DFT results

At the r2SCAN level, Ag₈Cd in I4/mmm, tetragonal shows a density of states within about 0.2 eV of the Fermi energy of 0.273 states/eV per atom. At the HISS level, ordered PbHf₀.₅Zr₀.₅O₃ in Fm3̄m, cubic shows a calculated Eg^dir of 4.052 eV and a harmonic average of the effective mass of holes over crystal directions of 0.476 m_e. According to HSE06, Ti₂Pd₃Au₄ in C2/m, monoclinic has a formation energy from the elements of -0.5 eV per atom. At the mBEEF level, Ni₂In in P3̄m1, trigonal shows a density of states within about 0.2 eV of the Fermi energy of 0.655 states/eV per atom and a total-energy difference E − E_P63/mmc of -27.55 meV atom⁻¹. At the r2SCAN level, Hf₄AuHgC₂ in P6̄m2, hexagonal shows a density of states within about 0.2 eV of the Fermi energy of 0.464 states/eV per atom. At the PBEsol level, TiNb₂Mn₃ in P4/mmm, tetragonal (+3.6% uniaxial strain along [001]) shows a cell volume per atom of 14 Å³ per atom. According to MACE-MPA-0+D3(BJ) (machine-learned potential), Li₂In₂SiS₆ in Cc, monoclinic has a Hill-averaged shear modulus GH of 19.28 GPa, an aggregate Young's modulus Y (VRH) of 48.96 GPa, a ν (Hill average) of 0.270, a polycrystalline longitudinal sound velocity of 4.315 km/s, a transverse acoustic velocity vT in polycrystalline form of 2.424 km/s and a Debye temperature ΘD from the average sound velocity of 289.5 K. At the r2SCAN level, Sr₂Y₂O₅ in P4/mmm, tetragonal (on the lattice of Sr2Sc2O5) shows an electron effective mass of 0.41 m_e. At the HSE06 level, rock-salt CdS (+3.6% biaxial strain in the (111) plane, other dimensions held) shows a calculated Eg^dir of 2.058 eV, a strain-induced change in total energy of 26.61 meV atom⁻¹ and an average of the two in-plane principal stresses (tension taken as positive) of 5.692 GPa. In the lab, unstrained CdS (wurtzite, P63mc) shows a band gap of 2.53 eV (300 K). At the r2SCAN+D3(BJ)+SOC level, C₈H₂₈F₆N₂O₄V₂ in P1̄, triclinic (at 1 GPa) shows a net magnetic moment μ of 0.0 Bohr magnetons per atom. At the SOGGA level, BaPb₄Te₅ in Immm, orthorhombic (remark: doubtful: it includes the strain energy of another functional's geometry) shows a formation energy from the elements of -0.6 eV per atom. According to MACE-MPA-0 (machine-learned potential), MgTi2Ga in I-4m2 has a stiffness matrix element C44 of 47.63 GPa and a ν (Hill average) of 0.334. According to PBEsol, Nb₂VSiGe₅ in C2, monoclinic (remark: without LO-TO splitting) has a highest optical phonon frequency at Γ of 369 cm^-1. At the BLYP level, Ca₂Ag in P6̄2m, hexagonal (remark: doubtful: it includes the strain energy of another functional's geometry) shows a total-energy difference E − E_I4/mcm of -17.50 meV atom⁻¹. At the PBEsol level, BaSr₂Lu₂O₆ in I4/mmm, tetragonal shows a harmonic average of the effective mass of holes over crystal directions of 1.617 m_e. At the vdW-DF2 level, ordered Al₀.₅Ga₀.₅Se in Cm, monoclinic shows a calculated band gap of 1.6 eV. According to MACE-MPA-0 (machine-learned potential), TaW6 in C2/m has a bulk modulus B of 354 GPa. At the r2SCAN level, RuFe₂ZnC in P4/mmm, tetragonal (at 15 GPa) shows a density of states within about 0.2 eV of the Fermi energy of 0.540 states/eV per atom, a spin polarization near the Fermi level of -59.13 % and a highest spin moment of any atom of 2.235 μ_B. According to PBEsol, FeCo₂Al₃ in I4/mmm, tetragonal (I4/mmm order with 56% unlike pairs) has a density of states within about 0.4 eV of the Fermi energy of 0.712 states/eV per atom and an energy difference ΔE with respect to the P4/mmm ordered configuration of -7.445 meV atom⁻¹. At the rSCAN level, MnAuIn in I4mm shows a density of states within about 0.2 eV of the Fermi energy of 0.377 states/eV per atom, a mean carrier speed at the Fermi energy of 7.330 10⁵ m/s, a spin polarization near the Fermi level of -32.83 % and a highest spin moment of any atom of 3.825 μ_B. According to SevenNet-l3i5 (machine-learned potential), MgSc₃O in Cmcm, orthorhombic (remark: doubtful: it relaxed to a cell whose proportions differ from the given one's by over 8%) has a formation energy from the elements of -1.2 eV per atom. At the PBEsol+SOC level, MgLu₂S₃ in P3̄m1, trigonal shows a density of states within about 0.2 eV of the Fermi energy of 0.250 states/eV per atom. At the LAK level, BaBi₂O₄ in Fd3̄m, cubic (on the lattice of BaLu2O4) shows a harmonic average of the effective mass of holes over crystal directions of 1.879 m_e. At the PBEsol level, Ge3Si in C2/m (+0.5% uniaxial strain along [100]) shows a harmonic average of the effective mass of holes over crystal directions of 0.082 m_e. At the r2SCAN level, SiGe in Cm shows a cell volume per atom of 23 Å³ per atom. According to rev-vdW-DF2, NaH2I in P21/m (remark: doubtful) has a lattice constant c of 9.684 Å and an average nearest-neighbour interatomic distance of 1.853 Å. According to PET-OMat-S (machine-learned potential), L12 PtCu₃ has a cell volume per atom of 13 Å³ per atom. At the PET-OMat-S (machine-learned potential) level, SrCdGe2As4 in P1 shows a bulk modulus B of 38 GPa. At the PBEsol level, TaCo5Al4 in P4/mmm shows a cell volume per atom of 12 Å³ per atom. At the PBEsol level, MoCu₃ in Fm3̄m, cubic shows a formation energy from the elements of 0.3 eV per atom. According to PBEsol, UMn₂Ge₂ in I4/mmm, tetragonal (+3.6% biaxial strain in the (001) plane) (remark: doubtful) has a net magnetic moment μ of 1.1 Bohr magnetons per atom. Experimentally, UMn2Ge2 (I4/mmm) has a net moment of 1.2 μB/atom (roughly, at a low temperature, by pulsed-field magnetisation, on a single crystal). According to r2SCAN, B2 CoFe in Pm3̄m, cubic has a density of states within about 0.2 eV of the Fermi energy of 0.342 states/eV per atom, a mean carrier speed at the Fermi energy of 6.663 10⁵ m/s, a spin polarization near the Fermi level of -25.04 %, a highest spin moment of any atom of 3.096 μ_B and an atomic orbital magnetic moment (most magnetic element) of 0.045 μ_B. Measurements on it find an ordered moment of 2.9 μB (for Fe).